trigonal S6TaTe2W3 (No. 156) by r2SCAN+D3(BJ)-ATM+SOC (remark: doubtful) => DOS near E_F (about ±0.4 eV) 0.221 states/eV per atom
hexagonal Ba3K (No. 194) by LDA => DOS near E_F (about ±0.4 eV) 1.535 states/eV per atom
trigonal B4NbTi (No. 164), neutral V_Nb center, 54 atoms per supercell by LDA => DOS near E_F (about ±0.4 eV) 0.206 states/eV per atom
tetragonal BiNa2Sn5 (No. 139) by r2SCAN => DOS near E_F (about ±0.4 eV) 0.411 states/eV per atom
hexagonal Se4Ti3 (No. 176) by GFN1-xTB (tight binding) (remark: doubtful: it relaxed to a cell whose proportions differ from the given one's by over 8%) => DOS near E_F (about ±0.4 eV) 2.364 states/eV per atom
cubic Pd2Si (No. 225), Cu_Pd center, site fraction 1/16 by r2SCAN (remark: doubtful: the average over energy may be far from the value at the Fermi level itself, and can even change the other way) => DOS near E_F (about ±0.4 eV) 0.450 states/eV per atom
cubic Li (No. 229) by PBEsol => DOS near E_F (about ±0.4 eV) 0.491 states/eV per atom, shear modulus (VRH average) 4.29 GPa, polycrystalline Young's modulus (Hill) 11.65 GPa, elastic modulus C11 14.76 GPa, elastic modulus C12 13.26 GPa, elastic modulus C44 10.96 GPa; vs observed: shear modulus 2.83 GPa (acoustic pulse-echo), Young's modulus 12 GPa, C11 13.5 GPa (cubic, single crystal, 298 K, adiabatic), C12 11.44 GPa (bcc, single crystal, 298 K), C44 9.6 GPa (single crystal)
tetragonal B2C2Y (No. 127), neutral V_B center, 40 atoms per supercell by PBEsol => DOS near E_F (about ±0.4 eV) 0.154 states/eV per atom
tetragonal N3Ti2V (No. 139), Fe_V center, site fraction 1/5 by r2SCAN => DOS near E_F (about ±0.4 eV) 0.397 states/eV per atom, spin polarization near the Fermi level 0.35 %, net spin magnetic moment per cell 9.454 μ_B, max. atomic spin moment m_s 3.315 μ_B
rhombohedral C5Ti8 (No. 166), neutral V_C center (site 1 of 3), 26 atoms per supercell by r2SCAN => DOS near E_F (about ±0.4 eV) 0.573 states/eV per atom
TiNbAlC (P-3m1), Ta substituting for Nb, 1 in 8 by PBEsol => DOS near E_F (about ±0.4 eV) 0.337 states/eV per atom
monoclinic IrPt3Si4 (No. 8) by revTPSS => DOS near E_F (about ±0.4 eV) 0.227 states/eV per atom
NiIrGe (P4/nmm) by vdW-DF2 (remark: doubtful: the average over energy may be far from the value at the Fermi level itself, and can even change the other way) => DOS near E_F (about ±0.4 eV) 0.811 states/eV per atom
trigonal C2NbTa (No. 164), neutral N_i center, 32 atoms per supercell by PBEsol => DOS near E_F (about ±0.4 eV) 0.262 states/eV per atom
YCo2B2 (I4/mmm), Fe substituting for Co, 1 in 10 by PBEsol => DOS near E_F (about ±0.4 eV) 0.403 states/eV per atom
trigonal Bi2SbSe3 (No. 164), Ge_Sb center, site fraction 1/4 by PBEsol => DOS near E_F (about ±0.4 eV) 0.504 states/eV per atom